DFT results

perovskite barium zirconium sulfide, structure relaxed with r2SCAN+rVV10 by r2SCAN+rVV10 with independent particles and HSE06's gap (remark: at long wavelengths) -> refractive index 2.80, birefringence 0.0118
wurtzite gallium nitride (P63mc) by r2SCANh -> volume 11.3 Å³/atom; vs experimental value: volume 11.52 Å³/atom (diffraction)
LiCa3OsO6 (R-3c) by r2SCAN+rVV10 -> cohesive energy 5.65 eV per atom
inverse spinel magnesium ferrite (Imma) by PBE+U -> isotropic shear modulus 74.7 GPa, isotropic Young's modulus 194 GPa, isotropic Poisson's ratio 0.301; vs experimental value: MgFe2O4 (alloy, Fd-3m): shear modulus 80.1 GPa (ultrasonics at 300 MPa)
wurtzite ZnO (P63mc) by PBE -> lattice constant a 3.282 Å, lattice constant c 5.298 Å; vs experimental value: a = 3.249, c = 5.205 Å (wurtzite, synthetic)
Mn3B4 (Immm) by HSE06+D3 -> spin moment of Mn 2.92 μB; vs experimental value: ordered moment 0.44 μB (orthorhombic, for Mn, 4.2 K, Mn II site)
O'3-NaNiO2 (C2/m) by revPBE, Reuss's bound, as under hydrostatic pressure -> bulk modulus 88 GPa; vs experimental value: bulk modulus 119.6 GPa (monoclinic Jahn-Teller distorted layered, 290 K, high-pressure neutron powder diffraction)
silicon tetraiodide (Pa-3) by r2SCANh -> lattice constant a 12.313 Å; vs experimental value: a = 11.9 Å (cubic, DI_1 type, single crystal)
AlB2-type niobium diboride by SCAN -> volume 9.2 Å³/atom
C15 HoRh2 by HSE06+D3 -> volume 16.4 Å³/atom; vs experimental value: volume 17.06 Å³/atom (diffraction)
samarium aluminate (Pnma) by HSE06 -> bulk modulus 198 GPa; vs experimental value: bulk modulus 198 GPa (orthorhombic perovskite, Brillouin scattering)
rock salt sodium chloride by MS2 -> bulk modulus 29 GPa; vs experimental value: bulk modulus 24 GPa (NaCl structure, 298 K, adiabatic)
Ba3InS4Cl (I4/mcm) by PBE -> formation energy -1.81 eV/atom
B20 cobalt monosilicide by vdW-DF2 -> net magnetic moment 0.00 μB/atom
Cr3Si-type trimolybdenum silicide by PBEsol -> volume 14.4 Å³/atom; vs experimental value: volume 14.61 Å³/atom (diffraction)
KI (Fm-3m) by MS2 -> formation energy -1.57 eV/atom; vs experimental value: formation enthalpy -327.65 kJ/mol (298 K)
chalcopyrite CuAlS2 (I-42d) by rVV10 -> calculated least direct gap 1.52 eV; vs experimental value: band gap 3.5 eV (chalcopyrite)
Tl2BiP2S7 (C2/c), structure relaxed with r2SCAN+rVV10 by HISS -> calculated band gap 3.07 eV
Ba4Au3Ge20 (Pm-3n) by PBEsol -> volume 23.2 Å³/atom; vs experimental value: volume 23.32 Å³/atom (diffraction)
alpha-iron tetraphosphide (P21/c) by MS2 -> lattice constant a 4.625 Å, lattice constant b 13.626 Å, lattice constant c 6.987 Å, cell angle β 101.42 degrees
CsCl-type ZrRu by PBE -> lattice constant a 3.269 Å; vs experimental value: a = 3.25 Å (diffraction)
magnesium tetraboride (Pnma) by r2SCANh -> calculated band gap 0.79 eV
kotoite-type nickel orthoborate by HSEsol (remark: in its own antiferromagnetic order) -> net magnetic moment 0.00 μB/atom
wurtzite AlN (P63mc) by PBE -> volume 10.6 Å³/atom; vs experimental value: volume 10.43 Å³/atom (diffraction)
cubic cesium silver bismuth chloride by rev-vdW-DF2 -> isotropic shear modulus 10.4 GPa, isotropic Young's modulus 27.9 GPa, isotropic Poisson's ratio 0.339, elastic constant C11 48.0 GPa, elastic constant C12 19.2 GPa, elastic constant C13 19.2 GPa; vs experimental value: C11 42.8 GPa (single crystal, 293 K, Brillouin light scattering), C12 21.2 GPa (single crystal, 293 K, Brillouin light scattering)
Th7Rh3 (P63mc) by r2SCAN+D4 -> volume 26.9 Å³/atom; vs experimental value: volume 27.40 Å³/atom (diffraction)
FeB-type manganese monoboride by revTPSS -> net magnetic moment 0.93 μB/atom; vs experimental value: saturation moment per atom 0.915 μB (FeB type)
CaF2 (Fm-3m) by PBEsol -> volume 13.3 Å³/atom; vs experimental value: volume 13.59 Å³/atom (298 K, diffraction)
terbium diboride (P6/mmm) by optB88-vdW -> volume 12.3 Å³/atom; vs experimental value: volume 12.20 Å³/atom (diffraction)
CeCoIn5 (P4/mmm) by optB88-vdW -> spin moment of Ce 0.81 μB, spin moment of Co 0.16 μB
gadolinium cuprate (I4/mmm), geometry optimized at the r²SCAN+U level by r2SCAN+U with independent particles and r2SCAN+U's gap -> electronic permittivity 5.73; vs experimental value: electronic permittivity 5.9 (single crystal, in the basal plane, 300 K, infrared reflectance)
Sb5O7I (P21/c) by BLYP (remark: it relaxed far from the starting structure) -> volume 25.1 Å³/atom; vs experimental value: volume 19.20 Å³/atom (diffraction)